Calculated properties

| formula | symmetry | system | functional | remark | result | experimental value |
|---|---|---|---|---|---|---|
| MgAuIn | F-43m | (110) surface, 9.1 Å film | LDA | - | density of states within about 0.2 eV of the Fermi level 0.382 states/eV per atom | - |
| orthorhombic ordered W0.75Mo0.25S1.5Se0.5 | Imm2, no. 44 | Te at the Se position (Te_Se), 1/4 substitution | rMS-RPBEl | doubtful: it includes the strain energy of another functional's geometry | substitution energy 0.7 eV | - |
| trigonal ordered SnS0.5Se1.5 | P3m1, no. 156 | In at the Sn position (In_Sn) (site 1 of 4), 1/12 substitution | PBEsol+D3(BJ) | doubtful: it includes the strain energy of another functional's geometry | substitution energy 0.4 eV | - |
| NiCuIn4 | - | (101)-oriented film, ≈7-Å-thick layer, film plane {111} in the underlying cubic frame, outermost In exchanged for Sn | r2SCAN | - | work function 4.4 eV | - |
| orthorhombic Mn2Rh3Ge (010) | Cmmm, no. 65 | film thickness 12.8 Å | PBEsol | - | surface energy 1.7 J/m2 | - |
| BeHg4Te5 | - | (010)-oriented film, thickness t ≈ 9 Å (ordered-cell indices), S substitution at the outermost Te sites | HSE12 | - | computed smallest direct gap 1.491 eV | - |
| hexagonal titanium ditelluride | P63mc, no. 186 | two-dimensional (2D) nanosheet, 1-layer-thick film | HSE06+D3(BJ) | doubtful | work function 4.7 eV | TiTe2 (1T-CdI2 type, P-3m1): work function = 5.5 eV ((001) face, very-low-energy electron diffraction) |
| tetragonal HfZr2Zn3 (110) | P4/mmm, no. 123 | film thickness 11.6 Å | HSE06 | doubtful: it includes the strain energy of another functional's geometry | surface energy 1.9 J/m2 | - |
| CoRh3As4P4 | P1 | - | WC | doubtful: it includes the strain energy of another functional's geometry | energy of mixing from RhAsP and CoAsP in the P21/c structure 15.36 meV/atom | - |
| Sr4MgZn3 | Pmm2 | - | HSE03 | - | density of states within about 0.4 eV of the Fermi level 0.809 states/eV per atom | - |
| Ti2Pd3 | Cmcm | (110) surface, 4.4 Å film | HSE06 | - | density of states within about 0.2 eV of the Fermi level 0.772 states/eV per atom | - |
| monoclinic NaScAs2O7 | C2, no. 5 | neutral vacant O site (Va_O) (site 1 of 4), 33 atoms/cell | HSE06 | - | mean outward shift of the defect site's first shell of neighbours -0.235 Å; largest shift of a host atom 0.296 Å | - |
| InNbO4 | Pnc2 | neutral In-on-Nb antisite, 24-atom cell | r2SCANh | - | computed widest gap near the Fermi level 3.084 eV; computed gap between filled and empty levels 1.317 eV; net spin moment of the cell 2 μB; largest spin moment on one atom 0.792 μB | - |
| tetragonal Sr2TiPtO6 (100) | I4/m, no. 87 | film thickness 5.5 Å | HSE06 | - | computed band gap 2.2 eV | - |
| V4AlC2P | P-6m2 | N substituting for C, 1 in 8 | PBEsol+DMFT | - | largest lasting moment of a d shell in the paramagnet 0.169 μB; largest instantaneous moment of a d shell 1.805 μB | - |
| cubic Ba2TiSnO6 | Fm-3m, no. 225 | neutral vacant Ti site (Va_Ti), 40 atoms/cell | r2SCAN | - | computed widest gap near the Fermi level 3.292 eV; computed gap between filled and empty levels 0.000 eV | - |
| HfTiNi2Si2 | R3m | (11-20) surface, 7.9 Å film | GAM | doubtful: the gap is so narrow that the bands may be crossed or inverted | computed smallest direct gap 0.184 eV | - |
| orthorhombic ordered Cd0.25Hg0.75S0.5Te0.5 | Amm2, no. 38 | - | r2SCAN | - | computed gap between filled and empty levels 0.000 eV | - |
| monoclinic ordered Sn0.5Ge0.5S0.5Se1.5 | Cm, no. 8 | two-dimensional (2D) nanosheet, 1-layer-thick film | r2SCAN+D3(BJ) | - | cleavage energy 0.3 J/m2 | - |
| Cd2GeAs4 | Pnma | Au substituting for Cd, 1 in 8 | HSE06 | doubtful: it includes the strain energy of another functional's geometry | substitution energy 0.8 eV | - |
| MgIn2SnO6 | R3 | - | MACE-MPA-0 (machine-learned potential) | - | elastic constant C44 65.87 GPa; Poisson's ratio (Hill average) 0.294; longitudinal speed of sound in a polycrystal 6.112 km/s; transverse speed of sound in a polycrystal 3.300 km/s; elastic Debye temperature 474.5 K | - |
| tetragonal CaY2Pd (110) | P4/mmm, no. 123 | film thickness 5.0 Å | HSE06 | - | density of states within about 0.2 eV of the Fermi level 0.806 states/eV per atom | - |
| tetragonal Ba2MgGa3Al4 | P-4m2, no. 115 | neutral vacant Ga site (Va_Ga) (5-fold site), 30-atom supercell, referenced to the pure elements | r2SCAN | - | defect formation energy 2.1 eV | - |
| rhombohedral Sc2BiSe | R3m, no. 160 | - | vdW-DF2 | - | density of states within about 0.4 eV of the Fermi level 0.616 states/eV per atom | - |
| NiCu2Al | R3m | - | r2SCAN | - | lattice constant a 2.624 Å; lattice constant c 24.02 Å; density 7.398 g/cm³; mean distance to the nearest neighbour 2.476 Å; shortest distance between two atoms 2.432 Å | - |
| GaAlAsSb | P-4m2 | - | LDA | - | computed widest gap near the Fermi level 0.367 eV; computed gap between filled and empty levels 0.367 eV | - |
| orthorhombic Y2Cu2Ga | Immm, no. 71 | - | PET-OMAD-S (machine-learned potential) | without LO-TO splitting | top optical phonon 199 cm-1 | - |
| monoclinic Mg3Rh2Zn4 (001) | C2/m, no. 12 | film thickness 7.7 Å | r2SCAN | - | surface energy 1.0 J/m2 | - |
| tetragonal TaCuZn2 (110) | P4/mmm, no. 123 | film thickness 7.9 Å | PBEsol | - | surface energy 2.0 J/m2 | - |
| In4Se3S | Pm | - | MACE-MPA-0+D3(BJ) (machine-learned potential) | - | volume 29 Å³/atom | - |
| tetragonal V6Ga2C (101) | I4/mmm, no. 139 | film thickness 8.8 Å | PBEsol+DMFT | - | computed band gap 0.0 eV | - |
| A-type yttrium oxide (10-11) | - | film thickness 11.1 Å | HISS | - | ionization energy 2.8 eV | - |